Computed values

crystal  space group  system  theory  remark  result  expt.
α-rhodium(III) oxide  -  (0001) surface plane, 9.2 Å film  GGA-PBEsol  -  ionization energy 4.99 eV  -
Al2NP  P-4m2  -  MACE-MPA-0 (machine-learned potential)  doubtful: it relaxed to a cell whose proportions differ from the given one's by over 8%  volume 14.9 Å³/atom  -
ZrHf2CN2  I4/mmm  -  GGA-PBEsol  -  lattice constant a 3.218 Å; lattice constant c 13.73 Å  -
hafnium silicate  I41/amd  O-site As, 1 in 24  HSE06@PBE  -  calculated widest gap near the Fermi level 2.231 eV; calculated gap between filled and empty levels 1.552 eV; net spin moment of the cell 1 μB; largest spin moment on one atom 0.299 μB  undoped HfSiO4 (amorphous): band gap 6.0 eV
SnSi2CGe2  P3m1  neutral antisite Si on the Ge sublattice (next to 4 Si), 24-atom cell  GGA-PBEsol  -  mean outward shift of the defect site's first shell of neighbours -0.031 Å; largest shift of a host atom 0.043 Å  -
ordered W0.5Mo0.5Se2  P-6m2  neutral native W interstitial, 24-atom cell, from the pure elements  MACE-MPA-0+D3(BJ) (machine-learned potential)  -  defect formation energy 2.88 eV  -
silver chloride  P63mc  (10-10) surface plane, 10.9 Å film  RPBE+D3  doubtful: it includes the strain energy of another functional's geometry  surface energy 0.29 J/m2  -
SnGeSi2O8  Pm  -  GGA-PBEsol  -  hole mass (harmonic mean over directions) 1.369 m_e; energy of mixing from SnSiO4 and GeSiO4 in the Pmn21 structure 16.33 meV/atom  -
Zr3N4  I-43d  neutral Zr vacancy, 28-atom cell  GGA-PBEsol  -  net spin moment of the cell 4.001 μB; largest spin moment on one atom 0.332 μB  -
Li4NF  I41/a  (001) surface plane, 7.4 Å film  PET-MAD-S 1.6 (machine-learned potential)  -  surface energy 0.75 J/m2  -
MoTiS2Se2  P-6m2  Ti-site Sb, 1 in 4  PBE+D3(BJ)  -  lattice constant a 3.338 Å; lattice constant c 12.08 Å; mean distance from the doped site to its 6 nearest neighbours 2.589 Å; change in volume per atom 3.128 %  -
HfLiKN2  P-4m2  -  HSEsol  -  calculated band gap 2.66 eV  -
ordered Ba0.5Sr0.5In2As2  P-3m1  neutral Li interstitial, 30-atom cell  GGA-PBE  -  largest shift of a host atom 0.257 Å  -
ordered SnTe0.5SSe0.5  Cm  sheet, 1 layer  PBE+D3(BJ)  doubtful  work function 5.30 eV  -
Ga2InAs2Sb  P3m1  -  GGA-PBEsol  doubtful  density of states within about 0.2 eV of the Fermi level 0.026 states/eV per atom  -
VSeTe  P-3m1  sheet, 3 layers  PBE+D2  -  density of states at the Fermi level 0.191 states/eV per atom; spin polarisation near the Fermi level -34.57 %; largest spin moment on one atom 0.844 μB  -
CoPtO2  R-3m  Co-site Cu, 25% Cu  GGA-PBE  doubtful  net spin moment of the cell 1.514 μB  -
Sn3Ba  P63/mmc  -  DFT-LDA  -  volume 29.4 Å³/atom  volume 30.93 Å³/atom (120 K, diffraction)
BiSb3Se2Te4  -  sheet  TPSS  -  ionization energy 5.13 eV  -
pyrochlore Mn2In2O7  -  neutral antisite Mn on the In sublattice, 44-atom cell, from the pure elements  GGA-PBE  doubtful: it includes the strain energy of another functional's geometry  defect formation energy -0.12 eV  -
chromium(III) oxychloride  -  sheet  HSE  -  calculated band gap 3.36 eV  -
MgHg2S3  P3m1  -  PET-OMat-S (machine-learned potential)  -  energy of formation -0.55 eV/atom  -
Cu4Zr3Si2  P31m  -  GGA-PBEsol  -  density of states within about 0.4 eV of the Fermi level 0.412 states/eV per atom  -
BiFeI  Pmn21  (100) surface plane, 7.5 Å film  PET-OMat-S (machine-learned potential)  -  surface energy 0.46 J/m2  -
cesium chloride  Pm-3m  (110) surface plane, 11.2 Å film  GGA-PBE  doubtful: it includes the strain energy of another functional's geometry  surface energy 0.09 J/m2  -
Zr2CN  P4/nmm  -  GGA-PBEsol  -  density of states within about 0.2 eV of the Fermi level 0.220 states/eV per atom  -
thorium monoantimonide  Fm-3m  -  GGA-PBEsol  -  energy of formation -0.90 eV/atom  -
ordered WGe0.5Si1.5  Cmmm  -  GGA-PBEsol  -  volume 13.8 Å³/atom  -
SnGe2Si3C6  P-62m  -  rVV10  -  density 3.553 g/cm³; mean distance to the nearest neighbour 1.860 Å; lattice constant a 5.626 Å; lattice constant c 7.166 Å; mean distance from Ge to its 3 nearest neighbours 1.813 Å; mean distance from Sn to its 3 nearest neighbours 2.006 Å  -
NaCdSb  Pnma  -  WC  -  calculated gap between filled and empty levels 0.030 eV  -
ordered In0.25Ga0.75Te0.25Se0.75  P1  Ga-site Ge (site 5 of 6), 1 in 12  PBE+D3(BJ)  -  lattice constant a 3.958 Å; lattice constant b 6.776 Å; lattice constant c 16.64 Å; mean distance from the doped site to its 4 nearest neighbours 2.561 Å; change in volume per atom 0.568 %  -
TaTiSi4  P21/m  (010) surface plane, 3.6 Å film  rSCAN  -  density of states within about 0.2 eV of the Fermi level 0.493 states/eV per atom  -